With r2SCAN, we obtain for rhombohedral Cd$_3$Hg$_2$S$_3$Se$_2$ [R3m, No. 160] (-1.5% (0001) biaxial strain) an average volume per atom of 27 Å^3/atom.
Calculations on monoclinic In$_2$Ga$_2$PAs$_3$ [Pm, No. 6] (-1.2% (001) biaxial strain) with PET-OMat-S (machine-learned potential) yield an average volume per atom of 25 Å^3/atom.
With MACE-MPA-0 (machine-learned potential), we obtain for cubic lead tin zirconium oxide Pb$_2$SnZrO$_6$ [Fm$\bar{3}$m, No. 225] an average volume per atom of 14 Å^3/atom.
With Tersoff (force field), we obtain for Ge [P43212] (+2.4% uniaxial strain along [110]) an average volume per atom of 22 Å^3/atom. As measured, unstrained Ge (P43212) has a volume of 20.45 Å³/atom (diffraction).
Calculations on Mg14AlBi [P-6m2] with PET-MAD-S 1.6 (machine-learned potential) yield an average volume per atom of 23 Å^3/atom.
With PBE, we obtain for rhombohedral lead zirconium hafnium oxide Pb$_2$ZrHfO$_6$ [R3m, No. 160] an average volume per atom of 15 Å^3/atom.
Calculations on orthorhombic CaPbTi$_2$O$_5$S [Amm2, No. 38] with PET-OMat-S (machine-learned potential) yield an average volume per atom of 15 Å^3/atom.
Calculations on monoclinic GeSiCSn [Cm, No. 8] with PET-MAD-S 1.6 (machine-learned potential) yield an average volume per atom of 18 Å^3/atom.
Calculations on LaIrGe3 [I4mm] (-1% biaxial strain in the (001) plane) with MACE-MPA-0 (machine-learned potential) yield an average volume per atom of 20 Å^3/atom.
With GFN1-xTB (tight binding), we obtain for monoclinic aluminum gallium arsenide AlGa$_3$As$_4$ [Pm, No. 6] an average volume per atom of 23 Å^3/atom.
Calculations on orthorhombic intermetallic Fe$_2$PtNi [Pmmm, No. 47] with MACE-MPA-0 (machine-learned potential) yield an average volume per atom of 13 Å^3/atom.
Calculations on tetragonal SiWO$_5$ [I4mm, No. 107] with PET-OMAD-S (machine-learned potential) yield an average volume per atom of 15 Å^3/atom.